According to MS-B86bl, rock-salt hafnium nitride (Fm-3m) has a mean atomic volume of 11.5 Å^3/atom. Experimentally, it has a volume of 11.53 Å³/atom (diffraction).